At the HSE06 level, LiSr$_2$PdH$_5$ in Pmmm, orthorhombic shows a formation energy per atom of -0.55 eV atom⁻¹.
At the r²SCAN+rVV10 level, Sc$_2$Be$_3$C$_3$ in P6$_3$/mmc, hexagonal shows a magnetization M of 0.00 μB per atom.
At the GW (G0W0 from r²SCAN) level, Ba2AuBi in Fm-3m (start: r²SCAN) shows a calculated band-gap energy of 0.96 eV.
According to HSE06, InReO$_4$F$_2$ in P1, triclinic has a calculated E$_g$^dir of 4.47 eV.
At the r²SCAN+U level, GeVF$_6$ in R-3, rhombohedral (remark: the magnetic order is undecided) shows a site magnetic moment (max.) of 2.31 Bohr magnetons, a J$_s$ of 0.36 T and an energy of the lowest non-ferromagnetic order relative to the ferromagnetic state of 0.0 meV per magnetic atom.
At the PBE level, U2Si in C2/m shows a formation energy per atom of -0.31 eV atom⁻¹.
According to r²SCAN, ZrTaP$_2$ in P6$_3$/mmc, hexagonal has a cell volume per atom of 17.3 Å3/atom.
At the r²SCAN level, BaAgNpN3 in Cmcm shows a formation energy per atom of -0.74 eV atom⁻¹.
According to r²SCAN+rVV10, PdCrO$_4$ in Cmcm, orthorhombic has a cell volume per atom of 13.3 Å3/atom.
According to r²SCAN, rock-salt BaS in Fm-3m has a calculated band-gap energy of 2.58 eV. When it is measured, the band gap is 3.78 eV.
According to PBE, Sc$_4$Rh$_7$P$_6$ in Im-3m, cubic has a mass per unit volume of 7.14 g cm⁻³, an E$_{compound}$ − E$_{competing}$ phases of 33 meV atom⁻¹, a cohesion energy of 5.67 eV atom⁻¹ and a total density of states (TDOS) at E$_F$ of 0.42 per eV per atom.
According to PBE, M-ytterbium tantalate has a site magnetic moment (max.) of 0.84 Bohr magnetons, a J$_s$ of 0.16 T, an absolute DOS spin polarization at E$_F$ of 100 % and an energy of the lowest non-ferromagnetic order relative to the ferromagnetic state of 1 meV per magnetic atom. In experiments on YbTaO4 (M' monoclinic, P2/c), the saturation moment per atom is 0.249 μB (powder, isothermal magnetization up to 14 T).